Simulation summary

Sc2Ge2O7 in C2/m, No. 12 (at p = 9 GPa) was studied in mTASK (remark: doubtful), where its hole mass (harmonic mean over directions) equals 2.472 m_e. Fe3CoPt2Ni2 in Pmmm (+1.5% uniaxial strain along [100]) was studied in r²SCAN, where its density of states within about 0.2 eV of the Fermi level equals 0.531 states/eV per atom, its spin polarisation near the Fermi level equals -44.52 % and its largest spin moment on one atom equals 3.101 μB. Within r²SCAN, MnPt in Amm2, No. 38 (remark: not the ground state) is found to have a net moment of 2.17 μB per atom. Fr3CuAg2P2 in C2/m, No. 12 was studied in HSE, where its volume equals 32.9 Å³ per atom. Within HSEsol, Ru8Si in I4/mmm, No. 139 is found to have a computed band gap of 0.00 eV. Within BEEF-vdW, V7Ni in Im-3m is found to have a density of states within about 0.2 eV of the Fermi level of 1.343 states/eV per atom, a shear modulus (Hill average) of 48.30 GPa, a Young's modulus (Hill average) of 133.4 GPa, an elastic constant C11 of 290.0 GPa, an elastic constant C12 of 136.5 GPa and an elastic constant C44 of 35.10 GPa. Within HSE, Ba3N in Cmme, No. 67 is found to have an energy of formation of -0.19 eV per atom. Within HSE, AgCuGa2Te3Se in Cm, No. 8 is found to have a computed band gap of 0.52 eV. Within WC, MoO3 in P-421m, No. 113 is found to have a volume of 14.1 Å³ per atom. As measured, MoO3 (Pnma) has a volume of 12.69 Å³/atom (diffraction). Within PET-OMat-S (machine-learned potential), Ru2Co3Ga in Cmmm, No. 65 is found to have a volume of 12.2 Å³ per atom. Within r²SCAN, La2Ni3Pd4 in Fmmm, No. 69 (fixed La2Pt3Pd4 cell) is found to have a density of states within about 0.2 eV of the Fermi level of 0.896 states/eV per atom. Ba5V5O14 in P-3m1, No. 164 ((0001) biaxial strain, ε = +1.5%) was studied in HSE (remark: doubtful), where its largest spin moment on one atom equals 2.261 μB. Y5O7 in C2/m (+4.5% uniaxial strain along [010]) was studied in PET-OMat-S (machine-learned potential), where its energy relative to the unstrained cell equals 15.05 meV/atom and its uniaxial stress, positive in tension equals 7.607 GPa. Y3SiN in Cmcm, No. 63 ((001) biaxial strain, ε = -1%) was studied in GGA-PBEsol, where its volume equals 19.9 Å³ per atom. Pb3S2Te in P-3m1, No. 164 (ordering with P3m1 symmetry, 17% of pairs unlike) was studied in GGA-PBEsol, where its volume equals 28.0 Å³ per atom. Within HSE, B4PAsSb2 in Amm2, No. 38 (at p = 1 GPa) is found to have a computed smallest direct gap of 1.324 eV. ordered SrS0.5Te0.5 in P4/nmm, No. 129 was studied in r²SCAN, where its computed smallest direct gap equals 2.597 eV. Within SevenNet-0 (machine-learned potential), IrNi3Ge2Si2 in Amm2, No. 38 (remark: doubtful: it relaxed to a cell whose proportions differ from the given one's by over 8%) is found to have an energy of formation of -0.36 eV per atom. C4H10 in P21/c, No. 14 (at p = 1 GPa) was studied in GGA-PBEsol, where its computed smallest direct gap equals 7.003 eV. Ba3CaW2O6F8 in P1, No. 1 was studied in GGA-PBEsol (remark: doubtful), where its mean electron mass equals 2.93 electron masses. ε1-Cu3Ge (+2.4% [010] uniaxial strain) was studied in GGA-PBEsol, where its density of states within about 0.2 eV of the Fermi level equals 0.270 states/eV per atom, its energy relative to the unstrained cell equals 1.948 meV/atom and its uniaxial stress, positive in tension equals 2.331 GPa. Within r²SCAN, PrAuO3 in R-3c, No. 167 is found to have a net moment of 0.40 μB per atom. Within optPBE-vdW, Y2Ru2O7 in Fd-3m (-3% biaxial strain in the (001) plane) is found to have a density of states within about 0.4 eV of the Fermi level of 0.718 states/eV per atom, a spin polarisation near the Fermi level of -12.96 % and a largest spin moment on one atom of 0.316 μB. Measurements on unstrained Y2Ru2O7 (cubic pyrochlore, Fd-3m) find an ordered moment of 1.36 μB (for Ru, neutron powder diffraction). Ge2S5 in C2/m, No. 12 was studied in HSE, where its density equals 2.924 g/cm³, its mean distance to the nearest neighbour equals 2.237 Å, its lattice constant a equals 13.23 Å, its lattice constant b equals 3.491 Å, its lattice constant c equals 8.611 Å and its β of the conventional cell equals 119.3 °. Within r²SCAN, Cu2SiSe3 in P21/c, No. 14 ((001) biaxial strain, ε = +0.75%) is found to have a hole mass (harmonic mean over directions) of 1.201 m_e. Sc2GaF9 in P-3m1 (-3.6% uniaxial strain along [0001], other dimensions held) was studied in r²SCAN (remark: doubtful: two programs disagree under PBEsol), where its mean electron mass equals 4.03 electron masses. Within GGA-PBEsol, CoSi2 in I4/mcm, No. 140 is found to have a volume of 11.9 Å³ per atom. As measured, CoSi2 (Fm-3m) has a volume of 12.87 Å³/atom (diffraction). IrB2 in Pmmn, No. 59 was studied in PET-OMat-S (machine-learned potential), where its lowest optical phonon at the zone centre (negative if imaginary) equals 76.75 cm⁻¹. Ba2FePbO6 in Fm-3m, No. 225 (at p = 3 GPa) was studied in r²SCAN (remark: not the ground state), where its density of states within about 0.2 eV of the Fermi level equals 0.123 states/eV per atom, its spin polarisation near the Fermi level equals 74.13 % and its largest spin moment on one atom equals 3.291 μB. SrOs2O6 in P63/mcm, No. 193 was studied in PBEsol+U (remark: doubtful: the gap is so narrow that the bands may be crossed or inverted), where its computed smallest direct gap equals 0.054 eV. Within EV93, Re5Fe in Cmmm (on the lattice of Mn5Fe) (remark: doubtful: a control may not isolate what it is meant to, or may not be quite as described) is found to have a density of states within about 0.2 eV of the Fermi level of 0.922 states/eV per atom. Within GGA-PBEsol, CrV2MoO6 in R3, No. 146 ((0001) biaxial strain, ε = -2.4%) is found to have a strain normal to the (0001) plane of 2.219 %.